## ordered MoOI3.5Br0.5 in P1, No. 1
rVV10 results
density ρ: 5.436 g cm⁻³
average nearest-neighbor distance ⟨dNN⟩: 2.449 angstrom
lattice parameter along the a axis: 7.160 angstrom
cell parameter along the b axis: 7.206 angstrom
lattice parameter c: 7.602 angstrom
average distance from the Mo site to its 2 nearest neighbors: 1.900 angstrom

## WZ InP
r2SCAN meta-GGA results
density ρ: 4.703 g cm⁻³
average nearest-neighbor distance ⟨dNN⟩: 2.555 angstrom
lattice parameter along the a axis: 4.168 angstrom
lattice parameter c: 6.843 angstrom
minimum nearest-neighbour distance for In: 2.555 angstrom
expt.: InP (P63mc): a = 4.142, c = 6.801 Å (nanostructure, X-ray diffraction); InP (zincblende, F-43m): density = 4.8 g/cm³

## Sn2Al3RhY3 in P-62m, No. 189
r2SCAN meta-GGA results
density ρ: 5.828 g cm⁻³
average nearest-neighbor distance ⟨dNN⟩: 2.794 angstrom
lattice parameter along the a axis: 7.221 angstrom
lattice parameter c: 4.341 angstrom
average distance from the Rh site to its 9 nearest neighbors: 2.744 angstrom

## TiInPd2 in P4/mmm, No. 123
r2SCAN meta-GGA results
density ρ: 9.334 g cm⁻³
average nearest-neighbor distance ⟨dNN⟩: 2.741 angstrom
lattice parameter along the a axis: 3.249 angstrom
lattice parameter c: 6.329 angstrom
average distance from the Ti site to its 8 nearest neighbors: 2.688 angstrom

## Sc2BN3 in C2/m, No. 12
r2SCAN meta-GGA results
density ρ: 3.648 g cm⁻³
average nearest-neighbor distance ⟨dNN⟩: 1.752 angstrom
lattice parameter along the a axis: 10.45 angstrom
cell parameter along the b axis: 2.893 angstrom
lattice parameter c: 9.299 angstrom
β (conventional cell): 112.4 degrees

## AlB2-type NbB2 in P6/mmm, No. 191
r2SCAN meta-GGA results
density ρ: 6.867 g cm⁻³
average nearest-neighbor distance ⟨dNN⟩: 2.009 angstrom
lattice parameter along the a axis: 3.103 angstrom
lattice parameter c: 3.322 angstrom
mean Nb–neighbor distance (12 nearest neighbors): 2.443 angstrom
expt.: density = 6.98 g/cm³ (hexagonal), a = 3.112, c = 3.265 Å (AlB2-type hexagonal, powder XRD)

## A15 W
r2SCAN meta-GGA results
density ρ: 18.85 g cm⁻³
average nearest-neighbor distance ⟨dNN⟩: 2.604 angstrom
lattice parameter along the a axis: 5.060 angstrom
average distance from the W site to its first coordination shell: 2.915 angstrom
expt.: density = 19.1 g/cm³ (β (A15, Cr3Si type), pycnometric), a = 5.051 Å (β-W (A15))

## Ag3VS2Te2 in Cmm2
r2SCAN meta-GGA results
density ρ: 4.902 g cm⁻³
average nearest-neighbor distance ⟨dNN⟩: 2.428 angstrom
lattice parameter along the a axis: 8.321 angstrom
cell parameter along the b axis: 9.172 angstrom
lattice parameter c: 6.159 angstrom
average distance from the Ag site to its 6 nearest neighbors: 2.774 angstrom

## IrAl2 in P4/mmm, No. 123
DFT (PBEsol) results
density ρ: 8.075 g cm⁻³
average nearest-neighbor distance ⟨dNN⟩: 2.546 angstrom
mean Ir–neighbor distance (10 nearest neighbors): 2.595 angstrom

## ScYNa2S4 in P-3m1, No. 164
r2SCAN meta-GGA results
density ρ: 2.956 g cm⁻³
average nearest-neighbor distance ⟨dNN⟩: 2.731 angstrom
lattice parameter along the a axis: 3.856 angstrom
lattice parameter c: 13.44 angstrom
average distance from the Na site to its 6 nearest neighbors: 2.915 angstrom

## ordered CGe0.4Si0.6 in R3m, No. 160
r2SCAN meta-GGA results
density ρ: 4.295 g cm⁻³
average nearest-neighbor distance ⟨dNN⟩: 1.811 angstrom
lattice parameter along the a axis: 2.727 angstrom
lattice parameter c: 52.15 angstrom
average distance from the C site to its 4 nearest neighbors: 1.745 angstrom

## NbYO4 in C2/m, No. 12
r2SCAN meta-GGA results
density ρ: 4.448 g cm⁻³
average nearest-neighbor distance ⟨dNN⟩: 1.969 angstrom
lattice parameter along the a axis: 13.47 angstrom
cell parameter along the b axis: 3.975 angstrom
lattice parameter c: 7.140 angstrom
β (conventional cell): 106.3 degrees
expt.: NbYO4 (C2/c): density = 5.52 g/cm³

## SnTi2S2Se4 in P3m1, No. 156
r2SCAN+D3(BJ) results
density ρ: 4.890 g cm⁻³
average nearest-neighbor distance ⟨dNN⟩: 2.544 angstrom
lattice parameter along the a axis: 3.594 angstrom
lattice parameter c: 18.05 angstrom
average distance from the Ti site to its 6 nearest neighbors: 2.535 angstrom

## Zn3Cd2MgS6 in Cm, No. 8
HSE06 hybrid DFT results
density ρ: 3.978 g cm⁻³
average nearest-neighbor distance ⟨dNN⟩: 2.389 angstrom
lattice parameter along the a axis: 13.25 angstrom
cell parameter along the b axis: 3.966 angstrom
lattice parameter c: 11.23 angstrom
β (conventional cell): 115.5 degrees

## ordered InSb0.75As0.25 in Pm-3m, No. 221
DFT (PBEsol) results
density ρ: 7.093 g cm⁻³
average nearest-neighbor distance ⟨dNN⟩: 2.975 angstrom
lattice parameter along the a axis: 5.949 angstrom
mean As–neighbor distance (6 nearest neighbors): 2.975 angstrom
mean Sb–neighbor distance (6 nearest neighbors): 2.975 angstrom

## ordered Sc0.875Al0.125N in Cmmm, No. 65
r2SCAN meta-GGA results
density ρ: 4.271 g cm⁻³
average nearest-neighbor distance ⟨dNN⟩: 2.196 angstrom
lattice parameter along the a axis: 6.295 angstrom
cell parameter along the b axis: 8.898 angstrom
lattice parameter c: 6.299 angstrom
average distance from the Al site to its 6 nearest neighbors: 2.169 angstrom

## TaLuN2O in Pmc21, No. 26
r2SCAN meta-GGA results
density ρ: 10.71 g cm⁻³
average nearest-neighbor distance ⟨dNN⟩: 2.022 angstrom
lattice parameter along the a axis: 3.910 angstrom
cell parameter along the b axis: 5.561 angstrom
lattice parameter c: 5.701 angstrom
average distance from the Lu site to its 6 nearest neighbors: 2.391 angstrom

## PdO2 in R-3m, No. 166
HSE06+D3 results
density ρ: 6.612 g cm⁻³
average nearest-neighbor distance ⟨dNN⟩: 1.990 angstrom
lattice parameter along the a axis: 3.025 angstrom
lattice parameter c: 13.16 angstrom
average distance from the Pd site to its 6 nearest neighbors: 1.990 angstrom
expt.: PdO2 (rutile, P42/mnm): density = 7.44 g/cm³ (powder, pycnometric)

## Sb4AlN5 in I-4m2
r2SCAN meta-GGA results
density ρ: 5.759 g cm⁻³
average nearest-neighbor distance ⟨dNN⟩: 2.035 angstrom
lattice parameter along the a axis: 3.256 angstrom
lattice parameter c: 31.77 angstrom
average distance from the Sb site to its 4 nearest neighbors: 2.413 angstrom

## ordered Mg0.4Cd0.6S in R-3m, No. 166
r2SCAN meta-GGA results
density ρ: 4.711 g cm⁻³
average nearest-neighbor distance ⟨dNN⟩: 2.669 angstrom
lattice parameter along the a axis: 3.786 angstrom
lattice parameter c: 46.53 angstrom
average distance from the Cd site to its 6 nearest neighbors: 2.711 angstrom

## GaAuTi4C2 in P-6m2, No. 187
r2SCAN meta-GGA results
density ρ: 7.294 g cm⁻³
average nearest-neighbor distance ⟨dNN⟩: 2.294 angstrom
lattice parameter along the a axis: 3.064 angstrom
lattice parameter c: 13.50 angstrom
average distance from the Ga site to its 12 nearest neighbors: 2.940 angstrom

## MnCuSe2 in P-4m2
rVV10 results
density ρ: 5.340 g cm⁻³
average nearest-neighbor distance ⟨dNN⟩: 2.487 angstrom
lattice parameter along the a axis: 3.963 angstrom
lattice parameter c: 5.474 angstrom
average distance from the Cu site to its 8 nearest neighbors: 2.645 angstrom

## SnCu2Ti in P4/mmm, No. 123
r2SCAN meta-GGA results
density ρ: 7.963 g cm⁻³
average nearest-neighbor distance ⟨dNN⟩: 2.787 angstrom
lattice parameter along the a axis: 3.942 angstrom
lattice parameter c: 3.940 angstrom
average distance from the Sn site to its 12 nearest neighbors: 2.787 angstrom

## Sc6Co2Ni3Pt in I4mm
DFT (PBEsol) results
density ρ: 6.821 g cm⁻³
average nearest-neighbor distance ⟨dNN⟩: 2.694 angstrom
lattice parameter along the a axis: 4.419 angstrom
lattice parameter c: 18.91 angstrom
mean Ni–neighbor distance (8 nearest neighbors): 2.722 angstrom
mean Pt–neighbor distance (8 nearest neighbors): 2.755 angstrom